Calculated properties

CaLa2GeO (P4/mmm, tetragonal), on the lattice of CaLa2SnO; DFT (PBEsol); density of states within about 0.2 eV of the Fermi energy: 0.866 states/eV per atom; Drude plasma energy ħω_p averaged over directions: 3.937 eV; ab-plane unscreened plasma frequency: 3.982 eV; c-axis unscreened plasma energy: 3.847 eV; bulk resistivity × MFP, directional mean: 13.67 10⁻¹⁶ Ω m²; ρ_0λ within the basal plane: 13.39 10⁻¹⁶ Ω m²
ordered PbGe0.5Si3.5 (Imm2, orthorhombic); DFT (PBEsol); K_0: 70 GPa
WRuAl (I4mm, tetragonal); PBEsol+DMFT; highest long-lived on-site d-electron moment in the paramagnetic (PM) phase: 0.035 μB; instantaneous d-shell moment (maximum over sites): 1.463 μB; quasiparticle mass enhancement: 1.052
Al2GeS (I-42d, tetragonal), -1% biaxial strain in the (110) plane; PBE0+SOC; calculated E_g: 2.38 eV
NaCa2InBr6 (R3, rhombohedral); DFT (PBEsol); hole effective mass (harmonic mean over directions): 3.299 m0; G_VRH: 7.21 GPa; VRH Young's modulus: 19.55 GPa; single-crystal elastic constant C11: 32.81 GPa; single-crystal elastic constant C12: 20.10 GPa; single-crystal elastic constant C13: 17.89 GPa
SrAg2GaIn (Imm2); BEEF-vdW; ΔE_f: -0.28 eV/atom
Cs2PdF6 (P-3m1, trigonal), at 5 GPa; r2SCAN+D3(BJ); minimum optical phonon frequency ω_min at the Γ point (imaginary modes negative): 83.16 1/cm; mean clamped-ion dielectric constant: 2.852; long-wavelength refractive index n_∞ averaged over polarisation directions: 1.689; extraordinary minus ordinary refractive index: -0.029
NaInS2 (P3m1, trigonal); PET-OMat-S (machine-learned potential); mean atomic volume: 23.8 Å3/atom [experiment: NaInS2 (R-3m): volume 20.76 Å³/atom (diffraction)]
CaYZn4 (Immm, orthorhombic); DFT (PBEsol) (remark: without LO-TO splitting); maximum zone-center phonon frequency (no LO-TO splitting): 213 1/cm
Bi2H2ClI3 (P3m1, trigonal); HSE06+D3; calculated minimum direct band gap: 1.688 eV
ordered Mg0.5Zn0.5O (Cmmm, orthorhombic), +0.5% biaxial strain in the (001) plane; hybrid DFT (HSE06); calculated E_g: 3.77 eV [experiment: Mg0.5Zn0.5O (alloy): band gap 4.5 eV (film)]
BaAg2Si2 (I4/mmm, tetragonal); PET-OMAD-S (machine-learned potential); minimum optical phonon frequency ω_min at the Γ point (imaginary modes negative): 71.08 1/cm
Ba4Ta2O9 (P63/m, hexagonal); DFT (PBEsol); low-frequency dielectric constant: 18.0
BeCuP (R-3m, rhombohedral); PET-OMAD-S (machine-learned potential); minimum optical phonon frequency ω_min at the Γ point (imaginary modes negative): 43.92 1/cm; mean κ_lat (T = 300 K): 3.396 W/(m K); lattice thermal conductivity perpendicular to the c axis at 300 K: 3.711 W/(m K); lattice thermal conductivity parallel to c (300 K): 2.767 W/(m K); average lattice thermal conductivity of the isotopically pure crystal at 300 K: 3.408 W/(m K)
ScInGa2N4 (P3m1, trigonal), at 3 GPa; DFT (PBEsol); minimum optical phonon frequency ω_min at the Γ point (imaginary modes negative): 74.58 1/cm; mean κ_lat (T = 300 K): 49.18 W/(m K); lattice thermal conductivity perpendicular to the c axis at 300 K: 61.01 W/(m K); lattice thermal conductivity parallel to c (300 K): 25.53 W/(m K); average lattice thermal conductivity of the isotopically pure crystal at 300 K: 51.34 W/(m K)
CdCoSnSe4 (I-4, tetragonal); DFT (PBEsol) (remark: not the ground state); minimum optical phonon frequency ω_min at the Γ point (imaginary modes negative): 54.25 1/cm
Al2B3As3Sb2 (Imm2, orthorhombic), at 16 GPa; DFT (LDA); density of states within about 0.2 eV of the Fermi energy: 0.224 states/eV per atom
Bi2OS2 (Ibam, orthorhombic); DFT (r2SCAN); mean atomic volume: 22.2 Å3/atom
CuSc3P2Te2 (P-4m2); BLYP (remark: doubtful: it includes the strain energy of another functional's geometry); ΔE_f: -0.93 eV/atom
Al4N3P (P3m1, trigonal), at 6 GPa; MACE-MPA-0 (machine-learned potential); mean atomic volume: 12.3 Å3/atom
A15 Ta3Au; hybrid DFT (HSE06); density of states within about 0.2 eV of the Fermi energy: 0.916 states/eV per atom
ordered Si0.5Ge0.25Sn0.25 (P-4m2, tetragonal); PET-OMAD-S (machine-learned potential); single-crystal elastic constant C44: 46.23 GPa; Poisson's ratio (Hill): 0.268; hardness (Vickers, empirical estimate): 5.459 GPa; v_L (polycrystal): 5.156 km/s; transverse wave speed c_T in a polycrystalline solid: 2.903 km/s; elastic Debye temperature θ_D: 333.6 K
Ca2In2S5 (P-3m1); PET-MAD-S 1.6+D3(BJ) (machine-learned potential) (remark: without LO-TO splitting); maximum zone-center phonon frequency (no LO-TO splitting): 405 1/cm
FeGa2Si (P63/mmc, hexagonal); PET-OMat-S (machine-learned potential); ΔE_f: -0.10 eV/atom